First-principles data

Task: estimate the PBE result for tungsten trioxide (Pm-3m, cubic) (+1.5% biaxial strain in the (001) plane, other dimensions held).
Answer: calculated lowest direct band-gap energy E_dir 1.536 eV
Measurements on unstrained WO3 (P21/c) find a smallest direct gap of 3.5 eV (direct optical gap, photoelectrochemical).

Q: What does MACE-MPA-0 (machine-learned potential) give for yttrium niobate (I-4m2, tetragonal) (remark: without LO-TO splitting)?
A: The top zone-centre optical mode is 635 cm^-1.
In the lab, YNbO4 (M fergusonite (monoclinic), C2/c) shows a highest zone-centre phonon of 815 cm⁻¹ (powder, Raman-active modes only, Raman spectroscopy).

Task: estimate the EAM (force field) result for Al6TiW (Cmmm, orthorhombic) (remark: doubtful: it relaxed to a cell whose proportions differ from the given one's by over 8%; without LO-TO splitting).
Answer: top zone-centre optical mode 302 cm^-1

Q: What does PBE give for O4SiTi3 (Imm2, orthorhombic)?
A: The cell volume per atom is 10.7 A^3/atom.

Q: What does SevenNet-0 (machine-learned potential) give for BaO9Sr2Ti3 (P-3m1, trigonal)?
A: The lowest optical phonon frequency at Γ (imaginary shown as negative) is -160.7 cm^-1.

Task: estimate the PBEsol result for Be2CoHf (Fm-3m, cubic).
Answer: cell volume per atom 11.3 A^3/atom

Task: estimate the MACE-MPA-0 (machine-learned potential) result for Ga4PbSi (R3m, rhombohedral).
Answer: elastic constant C44 13.74 GPa, Poisson's ratio ν_H in the Hill approximation 0.426, longitudinal sound velocity v_l (polycrystalline) 2.749 km s⁻¹, transverse elastic wave velocity in the polycrystal 0.988 km s⁻¹ and Debye temperature (elastic) 119.3 K

Task: estimate the MACE-MPA-0 (machine-learned potential) result for stannite-type Cu2HgSiTe4 (-3.6% biaxial strain in the (001) plane).
Answer: lowest optical phonon frequency at Γ (imaginary shown as negative) 38.66 cm^-1

Q: What does PBEsol give for PrBi2O4I (P4/mmm)?
A: The cell volume per atom is 18.5 A^3/atom.
In the lab, it shows a volume of 18.94 Å³/atom (diffraction).

Task: estimate the PBEsol result for As3Ca2In3 (P4mm, tetragonal).
Answer: E_f -0.46 eV/atom

Q: What does SevenNet-0 (machine-learned potential) give for Cu2La2O6Pb (I4/mmm, tetragonal)?
A: The isotropic shear modulus μ (Hill approximation) is 35.74 GPa, the Young's modulus (Voigt–Reuss–Hill average) is 98.11 GPa, the elastic constant C11 is 216.6 GPa, the elastic constant C12 is 87.37 GPa, the elastic constant C13 is 86.91 GPa and the elastic constant C33 is 199.6 GPa.

Q: What does PBEsol give for In3O6Sc (R32, rhombohedral)?
A: The cell volume per atom is 12.4 A^3/atom.